{"compound": "GeBi4Te7", "space_group": "P-3m1, #164", "system": "under uniaxial strain of -0.8% in the [11-20] direction", "method": "rVV10", "strain-induced change in total energy [meV/atom]": 0.339, "uniaxial stress (tension positive) [GPa]": -0.389}
{"compound": "CuIrSr2C", "space_group": "P4/mmm, #123", "method": "DFT-LDA", "density of electronic states g(E) within roughly 0.2 eV on either side of the Fermi level [states/eV per atom]": 0.366}
{"compound": "Na2PdPtP2S8", "space_group": "Fmmm", "method": "r2SCAN+D3(BJ)-ATM", "εs": 7.7}
{"compound": "Ba4S3Se", "space_group": "Pm-3m, #221", "method": "SCAN+rVV10", "hole effective mass (harmonic mean over directions) [mₑ]": 0.567}
{"compound": "PdO2", "space_group": "P63mc", "system": "+1.5% biaxial strain in the (0001) plane", "method": "rev-vdW-DF2", "remark": "without LO-TO splitting", "highest phonon wavenumber at q = 0 (without LO–TO splitting) [cm-1]": 569}
{"compound": "MoPbF6", "space_group": "R-3m, #166", "system": "keeping the BaMoF6 lattice", "method": "DFT (PBEsol)", "total magnetic moment per atom [μB/atom]": 0.25}
{"compound": "SnCdS2", "space_group": "P4/mmm, #123", "method": "MS-PBEl", "density of electronic states g(E) within roughly 0.2 eV on either side of the Fermi level [states/eV per atom]": 0.164, "mean Fermi velocity ⟨vF⟩ [10⁵ m/s]": 6.762}
{"compound": "V2MgI6", "space_group": "C2/m, #12", "method": "rVV10", "lowest zone-center optical phonon frequency (negative if imaginary) [cm-1]": 43.16}
{"compound": "Ga2AlLi3O6", "space_group": "P-31m, #162", "method": "HISS", "calculated lowest direct bandgap [eV]": 8.080, "hole effective mass (harmonic mean over directions) [mₑ]": 1.129}
{"compound": "beta-cristobalite SiO2", "space_group": "I-42d, #122", "method": "r2SCAN meta-GGA", "atomic volume [Å3/atom]": 15.0, "expt.": "SiO2 (P3121): volume = 12.62 Å³/atom (diffraction)"}
{"compound": "W2MoTa", "space_group": "P2/m, #10", "method": "SevenNet-0 (machine-learned potential)", "remark": "without LO-TO splitting", "highest phonon wavenumber at q = 0 (without LO–TO splitting) [cm-1]": 184}
{"compound": "Zn5LaP", "space_group": "P4/mmm, #123", "method": "r2SCAN+SOC", "heat of formation [eV per atom]": 0.02}
{"compound": "ZnHgBeS3", "space_group": "Imm2, #44", "system": "(100)-plane biaxial strain: +0.75%", "method": "r2SCAN meta-GGA", "calculated band gap Eg [eV]": 1.63}
{"compound": "SrMgCu2Ga2", "space_group": "P-3m1", "method": "r2SCAN meta-GGA", "atomic volume [Å3/atom]": 19.5}
{"compound": "Ca4N4SeS", "space_group": "C2", "method": "HSE06 hybrid DFT", "remark": "doubtful", "calculated band gap Eg [eV]": 0.23}
{"compound": "BaPb4SnS6", "space_group": "C2/m", "method": "ωB97X", "calculated band gap Eg [eV]": 5.32}
{"compound": "Hg3Cd2STe4", "space_group": "Cm, #8", "method": "Stillinger-Weber (force field)", "atomic volume [Å3/atom]": 31.8}
{"compound": "Rb2SeCl4IBr", "space_group": "I4mm", "system": "+2.4% biaxial strain in the (110) plane", "method": "PET-OMat-S (machine-learned potential)", "strain-induced change in total energy [meV/atom]": 1.584, "average in-plane stress (σxx + σyy)/2 (tensile > 0) [GPa]": 0.287}
{"compound": "Cu2HfAs2", "space_group": "P-3m1", "method": "DFT (PBEsol)", "density of electronic states g(E) within roughly 0.2 eV on either side of the Fermi level [states/eV per atom]": 0.155, "shear modulus (VRH average) [GPa]": 41.93, "VRH-averaged elastic modulus E [GPa]": 113.3, "stiffness matrix element C11 [GPa]": 205.6, "stiffness matrix element C12 [GPa]": 88.82, "stiffness matrix element C13 [GPa]": 90.97}
{"compound": "2H-Si", "system": "(0001)-plane biaxial strain: +1.5%", "method": "PET-OMat-S (machine-learned potential)", "strain-induced change in total energy [meV/atom]": 6.113, "average in-plane stress (σxx + σyy)/2 (tensile > 0) [GPa]": 3.003}
{"compound": "Ag2Se3Mo3O16", "space_group": "C2, #5", "method": "r2SCAN meta-GGA", "first-shell ⟨d⟩ at the Se site [Å]": 1.772}
{"compound": "SC16 GaAs", "space_group": "Pa-3, #205", "system": "under uniaxial strain of +3% in the [001] direction", "method": "DFT (PBEsol)", "remark": "without LO-TO splitting", "highest phonon wavenumber at q = 0 (without LO–TO splitting) [cm-1]": 243, "expt.": "unstrained GaAs (F-43m): highest zone-centre phonon = 267.5 cm⁻¹ (zone-centre TO phonon)"}
{"compound": "pyrochlore-type In2Si2O7", "method": "MACE-MPA-0 (machine-learned potential)", "atomic volume [Å3/atom]": 9.9, "expt.": "In2Si2O7 (C2/m): volume = 11.89 Å³/atom (300 K, diffraction)"}
{"compound": "Ga3RuMg2", "space_group": "R-3m, #166", "system": "(0001)-plane biaxial strain: -2%", "method": "SevenNet-l3i5 (machine-learned potential)", "lowest zone-center optical phonon frequency (negative if imaginary) [cm-1]": 40.54}
{"compound": "CdTlPCl6", "space_group": "P312, #149", "method": "MACE-MPA-0 (machine-learned potential)", "remark": "without LO-TO splitting", "highest phonon wavenumber at q = 0 (without LO–TO splitting) [cm-1]": 279}
{"compound": "PdRb2S2", "space_group": "Immm, #71", "system": "under uniaxial strain of -0.5% in the [100] direction", "method": "r2SCAN meta-GGA", "strain-induced change in total energy [meV/atom]": 0.191, "uniaxial stress (tension positive) [GPa]": -0.464}
{"compound": "InCu4Fe", "space_group": "F-43m, #216", "method": "DFT (PBEsol)", "remark": "not the ground state", "density of electronic states g(E) within roughly 0.2 eV on either side of the Fermi level [states/eV per atom]": 1.128, "spin polarization near the Fermi level [%]": -62.69, "shear modulus (VRH average) [GPa]": 36.70, "VRH-averaged elastic modulus E [GPa]": 101.2, "stiffness matrix element C11 [GPa]": 169.1, "stiffness matrix element C12 [GPa]": 124.6}
{"compound": "MgLiH3", "space_group": "R3c, #161", "method": "HSE06 hybrid DFT", "calculated lowest direct bandgap [eV]": 5.451}
{"compound": "AlGaPbTe4", "space_group": "P4/nbm, #125", "method": "revTPSS", "calculated lowest direct bandgap [eV]": 0.653}
{"compound": "Ge3Si", "space_group": "P-4m2, #115", "method": "r2SCAN meta-GGA", "lattice parameter along the a axis [Å]": 3.966, "unit-cell edge length c [Å]": 5.608, "density [g cm⁻³]": 4.630, "mean nearest-neighbour distance [Å]": 2.419}
{"compound": "SnPtTe3S", "space_group": "P3m1, #156", "system": "under uniaxial strain of +1% in the [11-20] direction", "method": "DFT-LDA", "remark": "doubtful: it relaxed to a cell whose proportions differ from the given one's by over 8%", "atomic volume [Å3/atom]": 24.1}
{"compound": "GaAlN2", "space_group": "P3m1, #156", "system": "3/3 SL", "method": "r2SCAN meta-GGA", "atomic volume [Å3/atom]": 10.9}